compound & space group & functional & result & measured \\
\hline
AuLi$_2$Ge & F$\bar{4}$3m & GGA-PBEsol & volumetric mass density 8.115 g/cm^3; mean NN distance 2.661 angstrom; unit-cell parameter a 6.145 angstrom; average distance from the Ge site to its 8 nearest neighbors 2.661 angstrom & a = 6.17 Å (diffraction) \\
InSc$_2$N$_3$ & P$\bar{3}$m1 & SCAN & electron effective mass m* 0.54 m0 & - \\